NaTbO2 (space group I41/amd)
functional: DFT (r2SCAN)
lattice contribution to the thermal conductivity along a at 300 K (Boltzmann transport, r2SCAN functional): 7.49 W/m-K
phonon thermal conductivity along b at 300 K from r²SCAN Boltzmann transport calculations: 7.49 W/m-K
lattice thermal conductivity along [001] at 300 K obtained by solving the BTE with r2SCAN force constants: 6.02 W/m-K
MFP below which phonons contribute 50% of κ_lat at 300 K (r²SCAN, BTE): 85.4 nm
directionally averaged lattice thermal conductivity κl at 300 K for a monoisotopic composition (Peierls–Boltzmann equation, r2SCAN): 7.01 W/m-K
four-phonon scattering rate of heat-carrying phonons normalized to their total rate at 300 K (Boltzmann equation, r2SCAN functional): 22.8 %

Ca3SiN3 (space group R-3)
functional: DFT (r2SCAN)
lattice contribution to the thermal conductivity along a at 300 K (Boltzmann transport, r2SCAN functional): 8.11 W/m-K
phonon thermal conductivity along b at 300 K from r²SCAN Boltzmann transport calculations: 8.11 W/m-K
lattice thermal conductivity along [001] at 300 K obtained by solving the BTE with r2SCAN force constants: 7.31 W/m-K
MFP below which phonons contribute 50% of κ_lat at 300 K (r²SCAN, BTE): 54.5 nm
directionally averaged lattice thermal conductivity κl at 300 K for a monoisotopic composition (Peierls–Boltzmann equation, r2SCAN): 7.92 W/m-K
four-phonon scattering rate of heat-carrying phonons normalized to their total rate at 300 K (Boltzmann equation, r2SCAN functional): 3.4 %

PbTi2O5 (space group Pmmn)
functional: DFT (r2SCAN)
lattice contribution to the thermal conductivity along a at 300 K (Boltzmann transport, r2SCAN functional): 4.02 W/m-K
phonon thermal conductivity along b at 300 K from r²SCAN Boltzmann transport calculations: 3.02 W/m-K
lattice thermal conductivity along [001] at 300 K obtained by solving the BTE with r2SCAN force constants: 1.37 W/m-K
MFP below which phonons contribute 50% of κ_lat at 300 K (r²SCAN, BTE): 3.0 nm
directionally averaged lattice thermal conductivity κl at 300 K for a monoisotopic composition (Peierls–Boltzmann equation, r2SCAN): 2.82 W/m-K
four-phonon scattering rate of heat-carrying phonons normalized to their total rate at 300 K (Boltzmann equation, r2SCAN functional): 16.4 %

Ho2MgTiO6 (space group P21/c)
functional: DFT (r2SCAN)
lattice contribution to the thermal conductivity along a at 300 K (Boltzmann transport, r2SCAN functional): 5.23 W/m-K
phonon thermal conductivity along b at 300 K from r²SCAN Boltzmann transport calculations: 4.96 W/m-K
lattice thermal conductivity along [001] at 300 K obtained by solving the BTE with r2SCAN force constants: 5.00 W/m-K
MFP below which phonons contribute 50% of κ_lat at 300 K (r²SCAN, BTE): 61.5 nm
directionally averaged lattice thermal conductivity κl at 300 K for a monoisotopic composition (Peierls–Boltzmann equation, r2SCAN): 5.02 W/m-K
four-phonon scattering rate of heat-carrying phonons normalized to their total rate at 300 K (Boltzmann equation, r2SCAN functional): 9.2 %

Bi2TeS2 (space group R3m)
functional: r2SCAN+rVV10
lattice contribution to the thermal conductivity along a at 300 K (Boltzmann transport, r2SCAN functional): 2.12 W/m-K
phonon thermal conductivity along b at 300 K from r²SCAN Boltzmann transport calculations: 2.12 W/m-K
lattice thermal conductivity along [001] at 300 K obtained by solving the BTE with r2SCAN force constants: 0.83 W/m-K
MFP below which phonons contribute 50% of κ_lat at 300 K (r²SCAN, BTE): 41.3 nm
directionally averaged lattice thermal conductivity κl at 300 K for a monoisotopic composition (Peierls–Boltzmann equation, r2SCAN): 1.70 W/m-K
four-phonon scattering rate of heat-carrying phonons normalized to their total rate at 300 K (Boltzmann equation, r2SCAN functional): 8.3 %

LiSrSb (space group Pnma)
functional: r2SCAN+rVV10
lattice contribution to the thermal conductivity along a at 300 K (Boltzmann transport, r2SCAN functional): 3.35 W/m-K
phonon thermal conductivity along b at 300 K from r²SCAN Boltzmann transport calculations: 4.33 W/m-K
lattice thermal conductivity along [001] at 300 K obtained by solving the BTE with r2SCAN force constants: 2.70 W/m-K
MFP below which phonons contribute 50% of κ_lat at 300 K (r²SCAN, BTE): 25.6 nm
directionally averaged lattice thermal conductivity κl at 300 K for a monoisotopic composition (Peierls–Boltzmann equation, r2SCAN): 3.50 W/m-K
four-phonon scattering rate of heat-carrying phonons normalized to their total rate at 300 K (Boltzmann equation, r2SCAN functional): 20.3 %

zinc aluminate spinel
functional: DFT (r2SCAN)
lattice contribution to the thermal conductivity along a at 300 K (Boltzmann transport, r2SCAN functional): 29.18 W/m-K
phonon thermal conductivity along b at 300 K from r²SCAN Boltzmann transport calculations: 29.18 W/m-K
lattice thermal conductivity along [001] at 300 K obtained by solving the BTE with r2SCAN force constants: 29.18 W/m-K
MFP below which phonons contribute 50% of κ_lat at 300 K (r²SCAN, BTE): 108.7 nm
directionally averaged lattice thermal conductivity κl at 300 K for a monoisotopic composition (Peierls–Boltzmann equation, r2SCAN): 30.03 W/m-K
four-phonon scattering rate of heat-carrying phonons normalized to their total rate at 300 K (Boltzmann equation, r2SCAN functional): 2.8 %
experiment: thermal conductivity = 27.3 W/(m K) (ceramic, 97.0% dense, xenon flash)

BiScO4 (space group P2/c)
functional: DFT (r2SCAN)
lattice contribution to the thermal conductivity along a at 300 K (Boltzmann transport, r2SCAN functional): 11.57 W/m-K
phonon thermal conductivity along b at 300 K from r²SCAN Boltzmann transport calculations: 10.10 W/m-K
lattice thermal conductivity along [001] at 300 K obtained by solving the BTE with r2SCAN force constants: 12.38 W/m-K
MFP below which phonons contribute 50% of κ_lat at 300 K (r²SCAN, BTE): 82.6 nm
directionally averaged lattice thermal conductivity κl at 300 K for a monoisotopic composition (Peierls–Boltzmann equation, r2SCAN): 11.36 W/m-K
four-phonon scattering rate of heat-carrying phonons normalized to their total rate at 300 K (Boltzmann equation, r2SCAN functional): 3.0 %

GaAlAsP (space group R3m)
functional: DFT (r2SCAN)
lattice contribution to the thermal conductivity along a at 300 K (Boltzmann transport, r2SCAN functional): 51.76 W/m-K
phonon thermal conductivity along b at 300 K from r²SCAN Boltzmann transport calculations: 51.76 W/m-K
lattice thermal conductivity along [001] at 300 K obtained by solving the BTE with r2SCAN force constants: 45.46 W/m-K
MFP below which phonons contribute 50% of κ_lat at 300 K (r²SCAN, BTE): 283.8 nm
directionally averaged lattice thermal conductivity κl at 300 K for a monoisotopic composition (Peierls–Boltzmann equation, r2SCAN): 51.03 W/m-K
4ph share of heat-carrying phonon scattering at T = 300 K in r2SCAN: 7.96 %

LiMn3Br8 (space group R-3m)
functional: r2SCAN+rVV10
remark: without scattering by electrons or spins; metallic, and in good metals electrons carry most of the heat; the lattice part leaves out scattering by electrons, so may be too high
lattice contribution to the thermal conductivity along a at 300 K (Boltzmann transport, r2SCAN functional): 1.61 W/m-K
phonon thermal conductivity along b at 300 K from r²SCAN Boltzmann transport calculations: 1.61 W/m-K
lattice thermal conductivity along [001] at 300 K obtained by solving the BTE with r2SCAN force constants: 0.48 W/m-K
directionally averaged lattice thermal conductivity κl at 300 K for a monoisotopic composition (Peierls–Boltzmann equation, r2SCAN): 1.24 W/m-K
highest principal lattice thermal conductivity (LTC) at 300 K from an r2SCAN phonon BTE calculation: 1.61 W/m-K

Al4SbAs3 (space group P-43m)
functional: r2SCAN+rVV10
lattice contribution to the thermal conductivity along a at 300 K (Boltzmann transport, r2SCAN functional): 52.79 W/m-K
phonon thermal conductivity along b at 300 K from r²SCAN Boltzmann transport calculations: 52.79 W/m-K
lattice thermal conductivity along [001] at 300 K obtained by solving the BTE with r2SCAN force constants: 52.79 W/m-K
MFP below which phonons contribute 50% of κ_lat at 300 K (r²SCAN, BTE): 375.9 nm
directionally averaged lattice thermal conductivity κl at 300 K for a monoisotopic composition (Peierls–Boltzmann equation, r2SCAN): 53.67 W/m-K
four-phonon scattering rate of heat-carrying phonons normalized to their total rate at 300 K (Boltzmann equation, r2SCAN functional): 16.4 %

Ag2MgSiTe4 (space group I-42m)
functional: r2SCAN+rVV10
lattice contribution to the thermal conductivity along a at 300 K (Boltzmann transport, r2SCAN functional): 1.11 W/m-K
phonon thermal conductivity along b at 300 K from r²SCAN Boltzmann transport calculations: 1.11 W/m-K
lattice thermal conductivity along [001] at 300 K obtained by solving the BTE with r2SCAN force constants: 0.73 W/m-K
MFP below which phonons contribute 50% of κ_lat at 300 K (r²SCAN, BTE): 12.7 nm
directionally averaged lattice thermal conductivity κl at 300 K for a monoisotopic composition (Peierls–Boltzmann equation, r2SCAN): 1.00 W/m-K
four-phonon scattering rate of heat-carrying phonons normalized to their total rate at 300 K (Boltzmann equation, r2SCAN functional): 27.0 %

ordered Cd0.5Zn0.5Te (space group I-42d)
functional: r2SCAN+rVV10
lattice contribution to the thermal conductivity along a at 300 K (Boltzmann transport, r2SCAN functional): 5.53 W/m-K
phonon thermal conductivity along b at 300 K from r²SCAN Boltzmann transport calculations: 5.53 W/m-K
lattice thermal conductivity along [001] at 300 K obtained by solving the BTE with r2SCAN force constants: 5.08 W/m-K
MFP below which phonons contribute 50% of κ_lat at 300 K (r²SCAN, BTE): 168.4 nm
directionally averaged lattice thermal conductivity κl at 300 K for a monoisotopic composition (Peierls–Boltzmann equation, r2SCAN): 5.45 W/m-K
four-phonon scattering rate of heat-carrying phonons normalized to their total rate at 300 K (Boltzmann equation, r2SCAN functional): 21.0 %
experiment: Cd0.5Zn0.5Te (alloy, F-43m): thermal conductivity = 2.473 W/(m K) (295 K, photopyroelectric diffusivity and effusivity)

PSe2 (space group P21)
functional: r2SCAN+rVV10
lattice contribution to the thermal conductivity along a at 300 K (Boltzmann transport, r2SCAN functional): 0.98 W/m-K
phonon thermal conductivity along b at 300 K from r²SCAN Boltzmann transport calculations: 0.67 W/m-K
lattice thermal conductivity along [001] at 300 K obtained by solving the BTE with r2SCAN force constants: 0.96 W/m-K
MFP below which phonons contribute 50% of κ_lat at 300 K (r²SCAN, BTE): 19.6 nm
directionally averaged lattice thermal conductivity κl at 300 K for a monoisotopic composition (Peierls–Boltzmann equation, r2SCAN): 0.91 W/m-K
four-phonon scattering rate of heat-carrying phonons normalized to their total rate at 300 K (Boltzmann equation, r2SCAN functional): 7.8 %

Cu2MgSiS4 (space group I-42m)
functional: DFT (r2SCAN)
lattice contribution to the thermal conductivity along a at 300 K (Boltzmann transport, r2SCAN functional): 6.32 W/m-K
phonon thermal conductivity along b at 300 K from r²SCAN Boltzmann transport calculations: 6.32 W/m-K
lattice thermal conductivity along [001] at 300 K obtained by solving the BTE with r2SCAN force constants: 5.05 W/m-K
MFP below which phonons contribute 50% of κ_lat at 300 K (r²SCAN, BTE): 104.0 nm
directionally averaged lattice thermal conductivity κl at 300 K for a monoisotopic composition (Peierls–Boltzmann equation, r2SCAN): 5.94 W/m-K
four-phonon scattering rate of heat-carrying phonons normalized to their total rate at 300 K (Boltzmann equation, r2SCAN functional): 12.6 %

BeSiSbP (space group Cc)
functional: DFT (r2SCAN)
lattice contribution to the thermal conductivity along a at 300 K (Boltzmann transport, r2SCAN functional): 48.26 W/m-K
phonon thermal conductivity along b at 300 K from r²SCAN Boltzmann transport calculations: 45.66 W/m-K
lattice thermal conductivity along [001] at 300 K obtained by solving the BTE with r2SCAN force constants: 50.37 W/m-K
MFP below which phonons contribute 50% of κ_lat at 300 K (r²SCAN, BTE): 544.4 nm
directionally averaged lattice thermal conductivity κl at 300 K for a monoisotopic composition (Peierls–Boltzmann equation, r2SCAN): 49.31 W/m-K
four-phonon scattering rate of heat-carrying phonons normalized to their total rate at 300 K (Boltzmann equation, r2SCAN functional): 5.0 %